DFT results

Formula  Symmetry  System  Method  Remark  Result  observed
Hf3TiIn  Cmcm  (001) surface, 4.4 Å film  r2SCAN+SOC  -  electronic DOS in a window of about ±0.2 eV centered on the Fermi energy 1.062 states/eV per atom  -
Au₃In₂Bi  Cmcm, no. 63  (010) slab, 3.8 Å thick film  DFT-LDA  -  electronic DOS in a window of about ±0.2 eV centered on the Fermi energy 0.447 states/eV per atom  -
RhCu₄Al₅  P4/m, no. 83  -  MACE-MPA-0 (machine-learned potential)  -  formation energy per atom -0.38 eV atom⁻¹  -
ZrMoSi  Pnma, no. 62  (001) slab, 12.3 Å thick film  HSE  -  WF 4.15 eV  -
nickel sulfarsenide  Pca2₁, no. 29  (100) slab, 11.2 Å thick film  r²SCAN  -  surface energy σ 0.48 J/m^2  -
Np₂Ni₂In  P4/mbm, no. 127  (100) slab, 7.0 Å thick film  GGA-PBEsol  not the ground state; doubtful: the result may have an error that comes from the set-up or the analysis  highest spin magnetic moment among all atomic sites 3.512 Bohr magnetons  -
NiRhF₆  R3̄, no. 148  V_F⁰ defect, 32 atoms per supercell  HISS  -  theoretical HOMO-LUMO gap 1.707 eV; total magnetization of the cell 11 Bohr magnetons; highest spin magnetic moment among all atomic sites 1.809 Bohr magnetons  -
Y2OsNiSi4  Pm  -  HSEsol  -  electronic DOS in a window of about ±0.4 eV centered on the Fermi energy 0.362 states/eV per atom  -
ScIn₂AlN₄  Amm2, no. 38  Inᵢ⁰ defect, 32-atom cell, chemical potentials of the pure elements  MS0  doubtful: it includes the strain energy of another functional's geometry  formation energy E_f 5.32 eV  -
YScRu₃Ni  R3m, no. 160  -  MACE-MPA-0 (machine-learned potential)  -  mean atomic volume 16.7 Å^3/atom  -
Hf3ZrC2  R-3m  Nb substituting for Hf, 1 in 12  BEEF-vdW  doubtful: it includes the strain energy of another functional's geometry  energy of substitution 0.40 eV  -
RbPdF6  R-3m  (11-20) surface, 11.6 Å film  r2SCAN+rVV10  -  WF 9.10 eV  -
MgNi₄As₂  P4₂/mnm, no. 136  -  GGA-PBEsol  -  C33 247.7 GPa; C44 53.92 GPa; Poisson's ratio (Voigt–Reuss–Hill average) 0.370; isotropic aggregate V_P 5.362 km s⁻¹; polycrystalline shear wave velocity 2.438 km s⁻¹; Debye temperature from elastic constants 346.7 K  -
CaPS₃  -  atomically thin sheet  GGA-PBEsol  -  E_vac − E_VBM 6.83 eV  -
MgY₂F₈  C2/m, no. 12  (010) slab, 10.5 Å thick film  vdW-DF-cx  doubtful: it includes the strain energy of another functional's geometry  surface energy σ 0.82 J/m^2  -
LaRu₂In₂B  P4/mmm, no. 123  Heᵢ⁰ defect, 24-atom cell, chemical potentials of the pure elements  vdW-DF3-opt2  doubtful: it includes the strain energy of another functional's geometry  formation energy E_f 1.76 eV  -
2H-tungsten telluride  -  Ru_W defect, 12.5% Ru substitution  HSE  -  theoretical maximum bandgap in the neighbourhood of the Fermi energy 0.683 eV; theoretical HOMO-LUMO gap 0.683 eV  WTe2 (1T' monolayer, Pmn21): band gap = 0.06 eV (monolayer, film, ARPES)
ZrMo₂VS₈  Imm2, no. 44  W_Mo defect, 1 out of 4  r²SCAN  doubtful: it includes the strain energy of another functional's geometry  energy of substitution 0.19 eV  -
SrPt4In  F-43m  Al substituting for In, 1 in 4  r²SCAN  -  a 7.684 Å; average of the 16 shortest interatomic distances from the doping site 3.271 Å; per-atom volume change ΔV/V_0 -0.356 %  -
Y₈Ge₅Te  I4̄, no. 82  Pb_Ge defect (site 1 of 2), 1 out of 10  r²SCAN  -  energy of substitution 0.77 eV  -
ZrTa₂Ir₂Ga₂  R3̄m, no. 166  (101̄1) slab, 11.1 Å thick film  r²SCAN  -  surface energy σ 2.34 J/m^2  -
NiS6F2  C2/m  O substituting for F, 1 in 8  rVV10  -  total magnetization of the cell 1 Bohr magnetons; highest spin magnetic moment among all atomic sites 0.483 Bohr magnetons  -
IrAgCu₂Al₄  P3m1, no. 156  Al_Ag⁰ defect, 32-atom cell, chemical potentials of the pure elements  OFR2  doubtful: it includes the strain energy of another functional's geometry  formation energy E_f -0.05 eV  -
RuInSn  P4/mbm, no. 127  -  BEEF-vdW  doubtful: it includes the strain energy of another functional's geometry  formation energy per atom -0.03 eV atom⁻¹  -
Sc₂ZrIn  I4̄m2, no. 119  -  GGA-PBEsol  -  electronic DOS in a window of about ±0.2 eV centered on the Fermi energy 1.300 states/eV per atom; average v_F 1.802 10⁵ m/s  -
Rh3NiZn4  P4/mmm  Au substituting for Rh (8-fold site), 1 in 12  HSE  doubtful  electronic DOS in a window of about ±0.4 eV centered on the Fermi energy 0.311 states/eV per atom  -
CaLaIr  Pnma, no. 62  -  GGA-PBEsol  -  electronic DOS in a window of about ±0.4 eV centered on the Fermi energy 0.625 states/eV per atom  -
Sc₄Pd₂AgIn  R3̄m, no. 166  V_Sc⁰ defect (8-fold site), 32 atoms per supercell  r²SCAN  -  electronic DOS in a window of about ±0.4 eV centered on the Fermi energy 0.671 states/eV per atom  -
SnGe2As4  P-42m  In substituting for Ge, 1 in 8  r²SCAN  -  a 5.570 Å; c 5.709 Å; average of the 4 shortest interatomic distances from the doping site 2.661 Å; per-atom volume change ΔV/V_0 1.194 %  -
Sn3SiAs4S4  P1  -  HSE06+D3  -  theoretical band gap E_g 1.55 eV  -
In3Al2As5  I-4m2  neutral In vacancy (site 1 of 2), 30-atom cell  r²SCAN  -  average outward breathing displacement of the defect's nearest neighbours -0.254 Å; maximum host-atom displacement Δr_max 0.330 Å  -
Zr₂AlN  C2/m, no. 12  -  r²SCAN  -  Debye temperature from elastic constants 506.6 K  -